Formula	Symmetry	System	Functional	Remark	Top optical phonon [cm⁻¹]	experiment
orthorhombic C1 Pb1 Ta3	Cmcm	-	HSE06	without LO-TO splitting	762	-
cubic Ni7 W1	Fm3̄m	-	PBEsol	doubtful; without LO-TO splitting	288	-
MnCo2Al3	P4/mmm	-	SevenNet-l3i5 (machine-learned potential)	without LO-TO splitting	367	-
rhombohedral Al1 Bi2 O6 Ru1	R3̄	-	PBEsol	without LO-TO splitting	676	-
Sr2LiAuP2	Pmm2	-	PBEsol	without LO-TO splitting	450	-
rhombohedral Na1 S2 Sc1	R3̄m	uniaxial [112̄0] strain of +3%, laterally clamped	PBEsol	without LO-TO splitting	328	-
monoclinic Cd1 Pb2 Se1 Sn3 Te5	Cm	-	PET-MAD-S 1.6 (machine-learned potential)	without LO-TO splitting	136	-
cubic Co1 Pt7	Fm3̄m	-	SevenNet-0 (machine-learned potential)	without LO-TO splitting	140	-
tetragonal Li2 Mn1 Si1 Te4	I4̄2m	-	PET-OMat-S (machine-learned potential)	without LO-TO splitting	352	-
trigonal Pb1 S3 Sn2	P3̄m1	lattice parameters set to PbSn₂Se₃ values	vdW-DF2	without LO-TO splitting	191	-
C6H18Cr2N12	R-3	-	r2SCAN+rVV10	without LO-TO splitting	3507	-
crystalline borazine (BNH₂)	-	under 1.5 GPa pressure	PET-MAD-S 1.6+D3(BJ) (machine-learned potential)	without LO-TO splitting	3569	BNH2 (P43212) at ambient pressure: highest zone-centre phonon 3442 cm⁻¹ (105 K, ATR infrared spectroscopy)